Simulation summary

Q: What does SCAN give for ordered CsZn₀.₅Cd₀.₅As in No. 115?
A: The V/N is 30.1 Å3/atom.

Experiment gives unstrained ZnO (P63mc) a volume of 11.90 Å³/atom (293 K, diffraction).
Task: estimate the GGA-PBEsol result for ZnO in R3m (-3% biaxial strain in the (10-10) plane).
Answer: V/N 11.5 Å3/atom

Q: What does GGA-PBEsol give for tetragonal ZrBa<sub>2</sub>GeO<sub>6</sub> in P4/mmm (P4/mmm order with 33% unlike pairs)?
A: The V/N is 13.4 Å3/atom.

Q: What does r2SCAN meta-GGA give for tetragonal TlAuSc<sub>2</sub> in P4/mmm?
A: The V/N is 21.2 Å3/atom.

Q: What does GGA-PBEsol give for tetragonal Pb<sub>2</sub>Ba<sub>2</sub>As<sub>2</sub>O in I4/mmm?
A: The V/N is 28.3 Å3/atom.

Q: What does r2SCAN meta-GGA give for Cd3ZnS3Te in P3m1?
A: The V/N is 26.1 Å3/atom.

In experiments on C8H7BrO2Ru (P-1) at ambient pressure, the volume is 12.71 Å³/atom (298 K, diffraction).
Task: estimate the rVV10 result for triclinic C<sub>8</sub>H<sub>7</sub>BrO<sub>2</sub>Ru in P-1 (at 2 GPa).
Answer: V/N 10.5 Å3/atom

Task: estimate the r2SCAN meta-GGA result for AgAu5Sn4Sb4 in P-1 (at 4 GPa).
Answer: V/N 23.3 Å3/atom

Experiment gives unstrained Ir3Mo (P63/mmc) a volume of 14.29 Å³/atom (diffraction).
Q: What does MACE-MPA-0 (machine-learned potential) give for D019 Ir<sub>3</sub>Mo (-0.5% biaxial strain in the (0001) plane)?
A: The V/N is 14.4 Å3/atom.

Q: What does HSE06+D3(BJ) give for trigonal MoWNbS<sub>6</sub> in P3m1 (+3% uniaxial strain along [11-20])?
A: The V/N is 17.2 Å3/atom.

Q: What does HSE06 hybrid DFT give for rhombohedral ordered Hf<sub>0.5</sub>Ti<sub>0.5</sub>NiSi in R3m (-0.5% biaxial strain in the (0001) plane)?
A: The V/N is 14.8 Å3/atom.

In experiments on MoCaBa2O6 (Fm-3m), the volume is 14.71 Å³/atom (diffraction).
Q: What does r2SCAN meta-GGA give for tetragonal MoCaBa<sub>2</sub>O<sub>6</sub> in I4/m?
A: The V/N is 14.8 Å3/atom.

Task: estimate the SevenNet-0 (machine-learned potential) result for tetragonal Co<sub>8</sub>Cr in I4/mmm (+1.6% uniaxial strain along [100]).
Answer: V/N 10.7 Å3/atom

Q: What does PET-OMAD-S (machine-learned potential) give for hexagonal AuSrAs in P-6m2 (+1.2% biaxial strain in the (0001) plane)?
A: The V/N is 24.7 Å3/atom.

Q: What does GFN1-xTB (tight binding) give for orthorhombic ordered Hf<sub>0.5</sub>Ti<sub>1.5</sub>CN in Pmmm (+0.5% biaxial strain in the (001) plane)?
A: The V/N is 10.1 Å3/atom.

In experiments on VBaAs2O8 (P21/c), the volume is 13.99 Å³/atom (diffraction).
Q: What does GGA-PBEsol give for monoclinic VBaAs<sub>2</sub>O<sub>8</sub> in C2/m?
A: The V/N is 14.4 Å3/atom.

Q: What does PET-MAD-S 1.6 (machine-learned potential) give for orthorhombic Ag<sub>5</sub>Si in Amm2 (+3% uniaxial strain along [100])?
A: The V/N is 17.1 Å3/atom.

Q: What does r2SCAN meta-GGA give for BaSrGe2Se4 in P2/m?
A: The V/N is 28.1 Å3/atom.

Q: What does PET-MAD-S 1.6 (machine-learned potential) give for monoclinic Mg<sub>2</sub>BeTe<sub>2</sub>Se in Cm?
A: The V/N is 27.5 Å3/atom.

Task: estimate the GGA-PBEsol result for tetragonal ordered Ta<sub>0.5</sub>Nb<sub>0.5</sub>W<sub>3</sub> in P4/mmm (remark: doubtful: it relaxed to a cell whose proportions differ from the given one's by over 8%).
Answer: V/N 16.1 Å3/atom

Q: What does GGA-PBEsol give for tetragonal MoVZrN<sub>3</sub> in I4mm?
A: The V/N is 10.4 Å3/atom.

Q: What does HSE06 hybrid DFT give for rhombohedral AgRb<sub>5</sub>As<sub>2</sub> in R-3m?
A: The V/N is 37.0 Å3/atom.

Q: What does vdW-DF-cx give for wurtzite-derived zinc silicon nitride?
A: The V/N is 10.4 Å3/atom.

Q: What does GGA-PBEsol give for rhombohedral iridium trioxide (IrO<sub>3</sub>) in R-3c (+2% biaxial strain in the (11-20) plane)?
A: The V/N is 11.0 Å3/atom.